| Crystal | Symmetry | Case | observed | Functional | Remark | Result |
|---|---|---|---|---|---|---|
| scheelite LaNbO$_4$ | - | - | LaNbO4 (C2/c): volume 13.85 Å³/atom (diffraction) | PBEsol | - | volume 13.9 Å³ per atom |
| (110)-oriented chalcopyrite ZnGeP$_2$ surface | I$\bar{4}$2d | 5.8 Å film | - | PBE | - | surface energy 0.76 J/m² |
| (010)-oriented orthorhombic CdHg$_2$Te$_3$ surface | Imm2 | 20.7 Å film | - | HSE06+D3(BJ) | - | calculated smallest direct gap 0.986 eV |
| (100)-oriented tetragonal ZrTa$_2$ surface | I4/mmm | 5.0 Å film | - | PBEsol | - | mean distance to the nearest neighbour 2.756 Å; distance between the film's outermost nuclei 3.353 Å; shortest distance between two atoms 2.687 Å |
| (110)-oriented tetragonal Cs$_2$HgO$_2$ surface | I4/mmm | 6.4 Å film | - | PBE | - | surface energy 0.09 J/m² |
| orthorhombic Cd$_2$MgZnS$_2$Se$_2$ | Fmm2 | - | - | PET-OMat-S (machine-learned potential) | - | bulk modulus 52 GPa |
| hexagonal MgSnN$_2$ | P$\bar{6}$m2 | neutral tin-site vacancy, 32-atom cell | - | PBEsol | - | density of states within about 0.4 eV of the Fermi level 0.542 states/eV per atom |
| orthorhombic Bi$_2$S$_3$ | - | two-dimensional crystal, 1 layer | bulk Bi2S3 (orthorhombic, Pnma): band gap 1.3 eV | HSE06@PBE | - | calculated band gap 2.18 eV |
| Cu3Sn | - | (0001) film, about 9 Å thick, with Au for the outermost Sn | - | PBEsol | doubtful | density of states within about 0.2 eV of the Fermi level 0.275 states/eV per atom |
| monoclinic Ge$_3$Si$_{11}$ | Cm | neutral germanium-site vacancy (site 3 of 3), 56-atom cell, Ge-rich | - | RPBE | doubtful: it includes the strain energy of another functional's geometry | formation energy 3.04 eV |
| A15 Cr$_3$Si | - | neutral silicon-on-chromium antisite defect, 32-atom cell | - | LDA | - | density of states within about 0.4 eV of the Fermi level 0.693 states/eV per atom |
| monoclinic HfZrVTe$_6$ | Cm | two-dimensional crystal, 2 layers | - | r2SCAN | - | work function 5.16 eV |